Computed values

Compound & Symmetry & Case & Theory & Remark & Result & measured \\
\hline
UNi4Sn & F-43m & Zn substituting for Sn, 1 in 4 & r²SCAN & - & near-Fermi-level density of states (DOS, window half-width ≈ 0.4 eV) 0.964 states/eV per atom; spin polarization near the Fermi level 51.15 %; net magnetic moment of the simulation cell (spin only) 1.009 μB; maximum local spin moment 1.558 μB & - \\
Sn$_2$Ni$_3$Sb & Cmcm & (110) facet, t$_{film}$ = 5.9 Å & r²SCAN & - & near-Fermi-level density of states (DOS, window half-width ≈ 0.2 eV) 0.591 states/eV per atom & - \\
Hf2TiNi2 & Immm & (001) surface, 8.4 Å film & HSE & - & near-Fermi-level density of states (DOS, window half-width ≈ 0.2 eV) 0.943 states/eV per atom & - \\
scheelite-type TcCsO$_4$ & - & (001) facet, t$_{film}$ = 3.5 Å & HSE & doubtful & electron affinity (EA) 2.97 eV & - \\
As2Cd & I4_122 & Br-for-As substitution, site fraction 1/16 & PET-MAD-S 1.6 (machine-learned potential) & - & energy of substitution 0.63 eV & - \\
AgYS$_2$ & C2 & (100) facet, t$_{film}$ = 16.6 Å & r²SCAN & - & surface energy 0.60 J/m^2 & - \\
InS & Pnnm & Ti substituting for In, 6.25% Ti & HSE & - & computed maximum bandgap in the neighbourhood of the Fermi energy 1.028 eV; computed HOMO-LUMO gap 0.000 eV & undoped InS (Pnnm): band gap 1.9 eV (single crystal, 300 K, optical measurements) \\
Ag$_4$Sr$_2$TeS$_3$ & Amm2 & - & DFT-LDA & - & electron effective mass m* 0.11 mₑ & - \\
NiSrSi$_2$ & - & (11$\bar{2}$0) thin film, ≈10-Å-thick layer, indices in the ordered crystal's lattice basis & HSEsol & doubtful & near-Fermi-level density of states (DOS, window half-width ≈ 0.2 eV) 0.333 states/eV per atom & - \\
IrLaSbO$_6$ & P312 & - & r²SCAN & - & maximum local spin moment 0.539 μB & - \\
AlZnTi$_3$ & Cmcm & (001) facet, t$_{film}$ = 7.8 Å & r²SCAN & - & average nearest-neighbour interatomic distance 2.725 Å; film thickness t from the outermost nuclear positions 5.856 Å; minimum distance between any two atoms 2.680 Å & - \\
Y2Ir4Ge3Si & P-4m2 & neutral Ir vacancy (site 3 of 3), 30-atom cell & r²SCAN & - & near-Fermi-level density of states (DOS, window half-width ≈ 0.4 eV) 0.394 states/eV per atom & - \\
HfGeN$_2$O & Cc & (010) facet, t$_{film}$ = 9.3 Å & r²SCAN & doubtful: the cells may differ in a second way, such as a distortion that only some of them made, so their differences needn't come from the stated change & surface energy 1.54 J/m^2 & - \\
Sn$_4$Au$_4$Sr$_3$Ba & C2/m & - & GGA-PBEsol & - & average distance from Ba to its 12 nearest neighbors 3.617 Å; average distance from Sr to its 12 nearest neighbors 3.425 Å & - \\
AuRb$_2$Cl & R$\bar{3}$m & Se at the Cl position (SeCl), substituted fraction x = 1/7 & HSE & - & computed maximum bandgap in the neighbourhood of the Fermi energy 1.953 eV; computed HOMO-LUMO gap 1.165 eV; net magnetic moment of the simulation cell (spin only) 1 μB & - \\
Ta5W3 & Im-3m & - & BLYP & - & formation enthalpy -0.07 eV/atom & - \\
Pd$_8$Sc$_2$Te & P4/mmm & Y at the Sc position (YSc), substituted fraction x = 1/6 & MS-B86bl & - & near-Fermi-level density of states (DOS, window half-width ≈ 0.4 eV) 0.300 states/eV per atom & - \\
SnGe7 & R3 & neutral Ge vacancy (site 2 of 3), 32-atom cell, Ge-rich & HSE & doubtful: it includes the strain energy of another functional's geometry & formation energy 1.40 eV & - \\
In$_4$AuPd & P4/mmm & (101) facet, t$_{film}$ = 7.4 Å & GGA-PBEsol & - & electron work function 4.14 eV & - \\
Ga$_2$SbS$_4$ & I4/m & (100) facet, t$_{film}$ = 14.4 Å & r²SCAN & - & surface energy 0.19 J/m^2 & - \\
orthorhombic AlGdO$_3$ & - & Ni at the Al position (NiAl), substituted fraction x = 1/8 & DD-PBE0 & doubtful & computed maximum bandgap in the neighbourhood of the Fermi energy 2.897 eV & undoped AlGdO3 (Pnma): optical gap 7.08 eV (host exciton energy) \\
Co$_8$WTa$_3$ & P3m1 & Ti at the Ta position (TiTa) (next to 12 Co, 1 Ta and 3 W), substituted fraction x = 1/9 & r2SCAN+SOC & doubtful: it includes the strain energy of another functional's geometry & energy of substitution -0.10 eV & - \\
Ni$_6$Pd & I4/mmm & Au at the Pd position (AuPd), substituted fraction x = 1/5 & r²SCAN & - & energy of substitution 0.34 eV & - \\
LaKSiSe$_4$ & P2$_1$ & - & r2SCAN+D3(BJ) & - & computed maximum bandgap in the neighbourhood of the Fermi energy 2.706 eV; computed HOMO-LUMO gap 2.706 eV & - \\
ZnCd$_2$Mg$_2$Te$_5$ & I$\bar{4}$m2 & - & r2SCAN+D3(BJ)-ATM & - & computed maximum bandgap in the neighbourhood of the Fermi energy 1.817 eV; computed HOMO-LUMO gap 1.817 eV & - \\
ZnCd$_2$MgTe$_3$S & Cm & - & HSE03 & doubtful: it includes the strain energy of another functional's geometry & MgCd$_2$ZnTe$_4$–MgCd$_2$ZnS$_4$ mixing energy (P$\bar{4}$2m endmembers as reference) 32.59 meV atom⁻¹ & - \\
Ti$_4$ZrHfN$_6$ & P3m1 & neutral Zr-site vacancy (VZr), 48-atom supercell & r²SCAN & - & near-Fermi-level density of states (DOS, window half-width ≈ 0.4 eV) 0.374 states/eV per atom & - \\
Re$_2$SSe$_3$ & P$\bar{1}$ & isolated sheet, 2-layer slab & HSE06+D3 & - & computed band gap E$_g$ 1.91 eV & - \\
IrWNb$_6$ & Amm2 & neutral Nb-site vacancy (VNb) (site 2 of 4), 32-atom supercell & N12 & - & near-Fermi-level density of states (DOS, window half-width ≈ 0.4 eV) 0.772 states/eV per atom & - \\
ScZn2Ga2 & I4/mmm & (100) surface, 7.8 Å film & OFR2 & doubtful & near-Fermi-level density of states (DOS, window half-width ≈ 0.2 eV) 0.629 states/eV per atom & - \\
Sn$_6$CuAu$_2$Ni$_3$ & P$\bar{3}$1m & (10$\bar{1}$0) facet, t$_{film}$ = 18.3 Å & r²SCAN & - & surface energy 1.06 J/m^2 & - \\
InGa4N5 & Cm & Mn substituting for Ga (site 3 of 4), 1 in 12 & r²SCAN & - & net magnetic moment of the simulation cell (spin only) 4 μB; maximum local spin moment 3.333 μB & - \\